First-principles data

Within HSEsol, Zr3N2 (R-3m) is found to have a volume of 14.1 Å³ per atom.

cubic HfCs2I6 (Fm-3m) was studied in PBEsol, where its volume equals 42.5 Å³ per atom. Measurements on it find a volume of 43.46 Å³/atom (diffraction).

Within r2SCAN+SOC, orthorhombic CuAu2SrGe (Imm2) is found to have a volume of 20.7 Å³ per atom.

AuPS2 (Cm) (+0.8% uniaxial strain along [001]) was studied in rVV10, where its energy relative to the unstrained structure equals 0.211 meV per atom and its σ (uniaxial, tension positive) equals 0.376 GPa.

tetragonal TiBaN2 (P4/nmm) was studied in PET-OMAD-S (machine-learned potential), where its K0 equals 107 GPa.

rhombohedral SnPt2Zr2Si (R3m) was studied in PBEsol, where its direction-averaged hole mass mh (harmonic mean) equals 0.512 m_0, its VRH shear modulus G equals 67.85 GPa, its Hill-averaged Young's modulus equals 178.0 GPa, its elastic constant C11 equals 252.4 GPa and its elastic constant C12 equals 113.2 GPa.

monoclinic In2GaP2Bi (Cm) was studied in PBEsol, where its Debye temperature from elastic constants equals 231.1 K.

trigonal Pb2GeSn (P3m1) ((0001) plane strained biaxially by -2.4%) was studied in HSE06, where its theoretical energy gap equals 0.00 eV.

monoclinic AuLaSe2 (C2/m) ((001) plane strained biaxially by -3%) was studied in r2SCAN, where its volume equals 29.6 Å³ per atom.

rhombohedral Zr2FeLiO6 (R3) was studied in PBEsol (remark: without LO-TO splitting), where its highest Γ-point phonon frequency equals 680 cm-1.

Within LDA, Ba3PdAs4 (Immm) (remark: doubtful: it includes the strain energy of another functional's geometry) is found to have an E_f of -0.89 eV per atom.

HgGeCl6 (R-3) was studied in PBEsol, where its E_f equals -0.70 eV per atom.

Within r2SCAN, orthorhombic CoFeMn2Ba2P4 (C222) is found to have a minimum optical phonon frequency ω_min at the Γ point (imaginary modes negative) of 86.54 cm-1.

tetragonal CaKAs (P4/nmm) was studied in GW (G₀W₀@PBEsol), where its theoretical minimum vertical band gap equals 2.335 eV.

tetragonal Hg2CdMgSe4 (I-42m) was studied in PET-OMAD-S+D3(BJ) (machine-learned potential), where its volume equals 27.0 Å³ per atom.

trigonal TiTlCsF6 (P312) was studied in r2SCAN (remark: doubtful), where its direction-averaged hole mass mh (harmonic mean) equals 5.094 m_0.

Within r2SCAN, rhombohedral CdPb3S4 (R-3m) is found to have a direction-averaged hole mass mh (harmonic mean) of 0.314 m_0.

trigonal Ba3OS2 (P-3m1) was studied in HSE06, where its volume equals 28.4 Å³ per atom.

tetragonal Mg2Hg2Se3Te (P-4m2) ((100) plane strained biaxially by -1.6%) was studied in LDA (remark: without LO-TO splitting), where its highest Γ-point phonon frequency equals 295 cm-1.

Within PBEsol+U, CaY2O4 (Cmcm) is found to have a theoretical minimum vertical band gap of 3.187 eV.

monoclinic NaPS (P21/m) was studied in optPBE-vdW (remark: without LO-TO splitting), where its highest Γ-point phonon frequency equals 517 cm-1.

Within r2SCAN, trigonal Ti3S2Se4 (P3m1) (+1% equibiaxial strain in (0001), other strain components zero) is found to have a density of states within about 0.2 eV of the Fermi energy of 0.187 states/eV per atom.

Within PBEsol, monoclinic PbSnCu4Te6 (Cm) is found to have a longitudinal wave velocity of the polycrystalline aggregate of 3.375 km s⁻¹, a polycrystalline transverse sound velocity of 1.604 km s⁻¹ and a Debye temperature from elastic constants of 176.0 K.

NiSi2 (Fm-3m) (+2.25% biaxial strain in the (110) plane) was studied in LDA, where its volume equals 13.1 Å³ per atom. As measured, unstrained NiSi2 (Fm-3m) has a volume of 13.17 Å³/atom (diffraction).